Comparing methods with experiment: volume

Na2Ho2B2TeO10 (P21/c)
- calculated, r2SCAN meta-GGA: 11.91 Å³/atom
- measured: 12.03 Å³/atom (293 K, diffraction)

Ba2Cd2Sb3 (C2/m)
- calculated, HSEsol: 32.99 Å³/atom
- calculated, r²SCAN+rVV10: 33.78 Å³/atom
- measured: 33.44 Å³/atom (170 K, diffraction)

SrGeTeO6 (P312)
- calculated, GGA-PBEsol: 13.5 Å³/atom
- calculated, HSE06 hybrid DFT: 13.48 Å³/atom
- calculated, GGA-PBE: 14 Å³/atom
- measured: 13.34 Å³/atom (diffraction)

NaNb3O8 (Ibam)
- calculated, r2SCAN meta-GGA: 11.15 Å³/atom
- measured: 11.08 Å³/atom (diffraction)

NpPS4 (I41/acd)
- calculated, r2SCAN meta-GGA: 24.22 Å³/atom
- measured: 23.61 Å³/atom (296 K, diffraction)

PuSi (Pnma)
- calculated, r2SCAN meta-GGA: 22.41 Å³/atom
- calculated, HSE06 hybrid DFT: 22.61 Å³/atom
- calculated, GGA-PBEsol: 20.92 Å³/atom
- measured: 21.85 Å³/atom (diffraction)

Na5HfAs3 (P21/c)
- calculated, r2SCAN meta-GGA: 24.27 Å³/atom
- measured: 24.48 Å³/atom (diffraction)

AgC5O3NH4S (C2)
- calculated, r²SCAN+rVV10: 10.44 Å³/atom
- measured: 10.91 Å³/atom (173 K, diffraction)

hexagonal Fe3Sn
- calculated, GGA-PBE: 13.93 Å³/atom
- calculated, DFT-LDA: 12.71 Å³/atom
- calculated, HSE06 hybrid DFT: 14.8 Å³/atom
- measured: 13.98 Å³/atom (diffraction)

D03 LaMg3
- calculated, DFT-LDA: 24.66 Å³/atom
- calculated, HSE06 hybrid DFT: 26.27 Å³/atom
- calculated, r2SCAN meta-GGA: 26.37 Å³/atom
- measured: 26.29 Å³/atom (diffraction)
- measured: 26.16 Å³/atom (diffraction)

Sr11Sb10 (I4/mmm)
- calculated, r²SCAN+rVV10: 33.97 Å³/atom
- measured: 33.36 Å³/atom (130 K, diffraction)

C4H12AgCsN2O8S4 (C2/c)
- calculated, r²SCAN+rVV10: 11.49 Å³/atom
- measured: 11.93 Å³/atom (diffraction)

IrPb (P63/mmc)
- calculated, HSE06 hybrid DFT: 20.67 Å³/atom
- calculated, r2SCAN meta-GGA: 21.02 Å³/atom
- calculated, GGA-PBEsol: 20.71 Å³/atom
- measured: 19.21 Å³/atom (diffraction)

FeHfCl6 (P-31c)
- calculated, r²SCAN+rVV10: 24.37 Å³/atom
- calculated, r²SCAN+U+rVV10: 24.79 Å³/atom
- calculated, HSE06+D3: 24.54 Å³/atom
- measured: 25.10 Å³/atom (diffraction)

Cu(CO)(HSO4) (P21/c)
- calculated, r²SCAN+rVV10: 12.6 Å³/atom
- measured: 14.00 Å³/atom (diffraction)

famatinite Cu3SbS4
- calculated, DFT-LDA: 18.61 Å³/atom
- calculated, GGA-PBEsol: 18.96 Å³/atom
- calculated, HSE06 hybrid DFT: 19.71 Å³/atom
- measured: 19.49 Å³/atom (diffraction)